Computed values

GaS, freestanding sheet by PBE0@PBE => calculated minimum direct band gap 4.054 eV
BVO4 in I-4, [110] axis strained uniaxially by +0.8% by DFT-PBEsol (remark: without LO-TO splitting) => highest optical phonon frequency at Γ 1083 cm⁻¹
Sr2HfTiO6 in Pmm2, +3% equibiaxial strain in (010) by DFT-PBEsol (remark: doubtful) => directional harmonic mean hole mass ⟨1/mh*⟩⁻¹ 1.455 mₑ
Ni2GeSi in Pmm2, [001] axis strained uniaxially by +2.4% by DFT-PBEsol => unit cell dimension a 3.165 angstrom, lattice parameter b 3.164 angstrom, c lattice constant 4.868 angstrom, volumetric mass density 7.430 g cm⁻³, average nearest-neighbor distance 2.378 angstrom, minimum first-shell coordination distance d_min of Ni 2.356 angstrom
HfVS4, freestanding sheet, +4% in-plane biaxial strain by DFT-PBEsol => average nearest-neighbor distance 2.433 angstrom, thickness between the outermost atoms 2.841 angstrom, minimum first-shell coordination distance d_min of S 2.412 angstrom, first-shell S bond distance (max.) 2.543 angstrom
In5GaP5Sb in P3m1 by RPBE => ΔHf -0.19 eV per atom
4H-SiC in P63mc, +1% biaxial strain in the (11-20) plane by DFT-PBEsol => lowest zone-centre optic mode frequency (negative when imaginary) 187.5 cm⁻¹, average high-frequency dielectric constant 7.259; vs measured: unstrained SiC (4-layer polytype, P63mc): electronic permittivity 6.78 (along c, fit to measured refractive indices)
Mo2Al in Fm-3m by SevenNet-l3i5 (machine-learned potential) => ΔHf 0.65 eV per atom
Ru6Rh7Co in P3m1, +2% equibiaxial strain in (0001) by optB88-vdW => density of states within about 0.4 eV of the Fermi energy 1.278 states/eV per atom, spin polarization near the Fermi level -1.45 %, maximum spin magnetic moment on a single atom 1.427 μB
MnCl2 in C2/m, -3% equibiaxial strain in (001) by DFT-PBEsol => net magnetic moment μ 0.00 Bohr magnetons per atom
GeSe, freestanding sheet, keeping the GeS lattice by DFT-PBEsol => electron affinity χ 3.56 eV
Ba4CaV5O15 in P4/m by PBE+U => net magnetic moment μ 0.20 Bohr magnetons per atom